formula & space group & system & method & remark & result & experiment \\
\hline
rhombohedral BiAlO₃ & R3c & - & hybrid DFT (HSE06) & - & calculated least direct gap 4.14 eV; calculated band gap with spin-orbit coupling 3.71 eV & - \\
Pd₃SnGe₂ & Pnma & - & DFT (r2SCAN) & - & net magnetic moment 0.00 μB per atom & - \\
Cu₆ZnO₈ & Fm3̄m & neutral oxygen vacancy, oxygen-rich environment & DFT (r2SCAN) & - & formation energy 2.01 eV & - \\
Pd2Ge & Pnma & - & r2SCAN+rVV10 & - & formation energy -0.53 eV per atom & - \\
Y₃Sc₇O₁₄ & Cm & - & DFT (r2SCAN) & - & volume 11.6 Å³ per atom & - \\
SrTh₂SiBiSb & P3m1 & - & r2SCAN+rVV10 & - & volume 32.6 Å³ per atom & - \\
Cd2Si2AsP3 & C2 & - & DFT (r2SCAN) & - & density 4.26 g/cm³; energy above competing phases 3 meV/atom; cohesive energy 3.33 eV/atom & - \\
Mg₂ZnN₂ & P6₃/mmc & - & DFT (r2SCAN) & - & bulk modulus 104 GPa & - \\
PbMg11Te12 & P3m1 & - & G0W0 with spin-orbit coupling & - & calculated band gap 2.43 eV & - \\
Na₄Au₂Se & I4/mmm & - & hybrid DFT (HSE06) & - & calculated band gap 0.00 eV & - \\
BaSr3Ti2Ge2O12 & P4/mmm & (001) surface & DFT (r2SCAN) & - & surface energy 1.09 J/m² & - \\
CaAu₂Ge₂(112) surface & I4/mmm & - & DFT (r2SCAN) & - & work function 4.38 eV & - \\
TiSi2 & I41/amd & (116) surface & DFT (r2SCAN) & on (116), next to Ti & barrier to splitting adsorbed H2 in r2SCAN 0.43 eV; transition-state energy for splitting H2 in r2SCAN -0.02 eV & - \\
Zn₂P₂S₆ & C2/c & - & r2SCAN+rVV10 & - & formation energy -0.49 eV per atom & - \\
Sr₂TeS & R3̄m & - & hybrid DFT (HSE06) & - & calculated band gap 2.41 eV & - \\
MnTi7O16 & P21/m & - & DFT (r2SCAN) & - & largest atomic moment 2.47 μB; magnetisation 0.00 T; lead of parallel spins over the best other order -1 meV per magnetic atom & - \\
Hf₂AlGe(111) surface & Amm2 & - & DFT-PBEsol & - & surface energy 1.77 J/m² & - \\
Sc₆Ir₂O & P2₁/c & - & DFT (r2SCAN) & - & shear modulus 35 GPa; Young's modulus 94 GPa & - \\
rhombohedral Ca3SiO5 & R3m & - & DFT (r2SCAN) & - & volume 13.6 Å³ per atom & volume = 13.10 Å³/atom (diffraction) \\
YCo3B2 & P6/mmm & (20-21) surface & DFT (r2SCAN) & - & work function 3.73 eV & - \\
TaV₃SiTe₄ & Ama2 & - & DFT-PBEsol & - & net magnetic moment 0.00 μB per atom & - \\
Sr₄NiFeGe₂O₁₂ & P4/mmm & - & DFT (r2SCAN) & the magnetic order is undecided & net magnetic moment 0.20 μB per atom & - \\
Sr8LaTa6O24 & P1 & - & hybrid DFT (HSE06) & the magnetic order is undecided & largest atomic moment 0.16 μB; magnetisation 0.02 T & - \\
CuVO₄ & C2/c & - & r2SCAN+U & - & shear modulus 11 GPa; Young's modulus 26 GPa & - \\
PdRuO₄(311) surface & Cmmm & - & DFT (r2SCAN) & - & work function 6.17 eV & - \\
Tc2NiRu & Cmcm & - & DFT (r2SCAN) & - & formation energy -0.08 eV per atom & - \\
Ag₁₅CuNbP₁₅N₃₂ & P1 & - & r2SCANh & - & formation energy -0.20 eV per atom & - \\
Hf5Ti2Sn2N6 & P-3m1 & - & DFT (r2SCAN) & - & net magnetic moment 0.00 μB per atom & - \\
CoAlO₃ & Pna2₁ & - & hybrid DFT (HSE06) & - & calculated band gap 3.94 eV & - \\
YGeTe₃ & P3̄1m & - & DFT (r2SCAN) & - & net magnetic moment 0.00 μB per atom & - \\
SnO2 & Pnma & - & DFT (r2SCAN) & - & net magnetic moment 0.00 μB per atom & - \\
AlSi₂B₄O₅N₄(OH) & P1 & - & DFT (r2SCAN) & - & calculated least direct gap 4.87 eV & - \\